{"formula": "Hf₂Ta₃C₅", "sg": "C2/m, #12", "xc": "PET-MAD-S 1.6 (machine-learned potential)", "energy of formation [eV per atom]": -0.91}
{"formula": "Ti₄CN₃", "sg": "Pmmm, #47", "xc": "LDA", "energy of formation [eV per atom]": -1.90}
{"formula": "Ni2SiAl", "sg": "P4/mmm", "xc": "PBE", "energy of formation [eV per atom]": -0.53}
{"formula": "LiNiO2", "sg": "P4/mmm", "xc": "vdW-DF", "energy of formation [eV per atom]": -1.34, "experimental value": "LiNiO2 (R-3m): formation enthalpy = -593.2 kJ/mol, or -1.537 eV/atom (powder, 298 K, high-temperature oxide melt drop solution calorimetry)"}
{"formula": "L11 NiCu", "sg": "R3̄m, #166", "xc": "PBEsol", "energy of formation [eV per atom]": 0.01}
{"formula": "HfZrTiO₆", "sg": "P3m1, #156", "xc": "r2SCAN+rVV10", "remark": "doubtful: it includes the strain energy of another functional's geometry", "energy of formation [eV per atom]": -3.60}
{"formula": "CuInI4", "sg": "P2/m", "xc": "PET-OMAD-S+D3(BJ) (machine-learned potential)", "energy of formation [eV per atom]": -0.64}
{"formula": "Zn2SSe", "sg": "P3m1", "xc": "PBE+D3", "remark": "doubtful: it includes the strain energy of another functional's geometry", "energy of formation [eV per atom]": -0.78}